ordered Cd0.25Zn0.75S in #160 (at 6 GPa) was studied in DD-r2SCANH, where its calculated VBM–CBM gap equals 3.4 eV. Measurements on Cd0.25Zn0.75S (alloy, P63mc) find a band gap of 3.2 eV (film, optical absorption).

VNb2 in I4/mmm (on the lattice of VMo2) was studied in r²SCAN, where its mean density of states in a window of roughly ±0.2 eV centred on E_F equals 1.342 states/eV per atom and its average v_F equals 4.563 10⁵ m/s.

epsilon-indium monoselenide in #187 (+0.8% uniaxial strain along [0001]) was studied in PET-OMAD-S+D3(BJ) (machine-learned potential) (remark: without LO-TO splitting), where its highest-frequency Γ mode without LO–TO splitting equals 229 1/cm. In the lab, unstrained InSe (P-6m2) shows a highest zone-centre phonon of 226 cm⁻¹ (Raman scattering).

Zn6Se2Te3S in #5 was studied in rev-vdW-DF2, where its calculated VBM–CBM gap equals 0.0 eV.

Within optPBE-vdW, ordered Sc0.5Al0.5N in #141 (+1.5% biaxial strain in the (001) plane) is found to have a strain energy of 4.772 meV atom⁻¹ and a mean biaxial stress (tension positive) of 4.991 GPa.

Within PBEsol, SrIrZnGa in R3m is found to have an average volume per atom of 22 Å3/atom.

ordered Cs0.5K0.5LiO in #8 was studied in HSE06, where its formation energy from the elements equals -1.4 eV atom⁻¹.

ScRhZn4 in #216 (+1.2% uniaxial strain along [001]) was studied in TASK, where its calculated VBM–CBM gap equals 0.5 eV.

Within r2SCAN+D3(BJ), Se2I in #12 is found to have a density of 5.001 g cm⁻³, a ⟨d_NN⟩ of 2.618 Å, a unit-cell parameter a of 14.08 Å, a lattice parameter b of 3.798 Å, a c-axis length of 7.707 Å and a cell angle beta (conventional cell) of 113.3 °.

ordered Ru5Si0.5Ge0.5 in #12 was studied in PET-OMat-S (machine-learned potential), where its Hill shear modulus equals 88.27 GPa, its Young's modulus (Voigt–Reuss–Hill average) equals 237.2 GPa, its highest zone-center phonon frequency of the computed cell equals 245.0 1/cm, its ν_H equals 0.344, its longitudinal acoustic velocity (polycrystalline average) equals 5.780 km/s and its polycrystalline transverse sound velocity equals 2.822 km/s.

Within r2SCAN+SOC, TiAu4Al in #65 is found to have an average volume per atom of 16 Å3/atom.

Fr2PdH6 in #225 (at 1 GPa) was studied in TASK, where its calculated VBM–CBM gap equals 4.9 eV.

CdGaAsSe in #160 was studied in LDA, where its average volume per atom equals 24 Å3/atom.

Within PET-MAD-S 1.6 (machine-learned potential), AlPbO3 in #162 (remark: without LO-TO splitting) is found to have a highest-frequency Γ mode without LO–TO splitting of 687 1/cm.

Within LDA, In3Al4P7 in #160 (+3.6% uniaxial strain along [1-100]) is found to have a calculated VBM–CBM gap of 1.0 eV.

Within DD-RSH-CAM, BaWSe4 in I41/amd is found to have a calculated minimum direct band gap of 2.258 eV.

Within PBEsol, SrNiCuZn in #160 is found to have an average volume per atom of 19 Å3/atom.

Within MACE-MPA-0 (machine-learned potential), ZrSb2 in I4/mcm is found to have a frequency of the lowest Γ-point optical mode (negative values denote imaginary frequencies) of 31.63 1/cm.

Within PBEsol, HfZrNiS4 in #8 (+2% biaxial strain in the (001) plane) is found to have a strain energy of 7.879 meV atom⁻¹ and a mean biaxial stress (tension positive) of 3.317 GPa.

Co3V2O8 (cobalt orthovanadate) in #2 was studied in CHGNet 0.3.0 (machine-learned potential), where its Hill shear modulus equals 15.76 GPa, its Young's modulus (Voigt–Reuss–Hill average) equals 42.50 GPa, its ν_H equals 0.348, its longitudinal acoustic velocity (polycrystalline average) equals 4.100 km/s, its polycrystalline transverse sound velocity equals 1.980 km/s and its Debye temperature from elastic wave velocities equals 282.4 K.

Within r2SCAN+D3(BJ), AlSBr in C2/m is found to have an average volume per atom of 26 Å3/atom.

Sn3Si2C3 in #42 was studied in r²SCAN (remark: doubtful), where its c-axis length equals 12.14 Å.

Cd2Al2Se3Te2 in #164 was studied in PBEsol+D3(BJ), where its formation energy from the elements equals -0.5 eV atom⁻¹.

Co2AlSi2 in #164 (+1.5% biaxial strain in the (10-10) plane) was studied in HSE12s, where its frequency of the lowest Γ-point optical mode (negative values denote imaginary frequencies) equals 224.1 1/cm.

Within r2SCAN-L, VGaCo2 in #123 is found to have a formation energy from the elements of -0.2 eV atom⁻¹. Experiment gives VGaCo2 (Fm-3m) a formation enthalpy of -113.6 kJ/mol (powder, 298 K, high-temperature direct synthesis calorimetry).

Within r²SCAN, Cu3P in P6322 is found to have a calculated VBM–CBM gap of 0.0 eV.

Ag2AuCu in #123 was studied in r²SCAN, where its density equals 12.45 g cm⁻³, its ⟨d_NN⟩ equals 2.729 Å, its unit-cell parameter a equals 2.856 Å, its c-axis length equals 7.791 Å and its mean bond length between the Ag site and its 12 nearest neighbours equals 2.824 Å.

Within HSE12, copper molybdate-III (-3% biaxial strain in the (010) plane) (remark: not the ground state) is found to have a maximum site-projected spin moment of 0.799 μ_B, a strain energy of 13.20 meV atom⁻¹ and a mean biaxial stress (tension positive) of -6.424 GPa.

NaLaTe2 in #166 was studied in PBEsol, where its frequency of the lowest Γ-point optical mode (negative values denote imaginary frequencies) equals 89.35 1/cm, its one-third of the trace of the high-frequency dielectric tensor equals 7.409, its n_∞ (orientational average) equals 2.722 and its optical birefringence (extraordinary minus ordinary) equals -0.336.

Cu3ZnGa2 in P4/mmm was studied in N12, where its mean density of states in a window of roughly ±0.2 eV centred on E_F equals 0.225 states/eV per atom.

Within PBEsol, YZnPO in #166 (+2.25% shear strain between [1-100] and [11-20]) is found to have a frequency of the lowest Γ-point optical mode (negative values denote imaginary frequencies) of 84.09 1/cm.

ordered Zn0.5Hg0.5SiO3 in #146 was studied in PBEsol, where its elastic constant C13 equals 114.9 GPa, its elastic constant C33 equals 398.1 GPa, its elastic constant C44 equals 94.55 GPa, its ν_H equals 0.278, its longitudinal acoustic velocity (polycrystalline average) equals 7.219 km/s and its polycrystalline transverse sound velocity equals 4.006 km/s.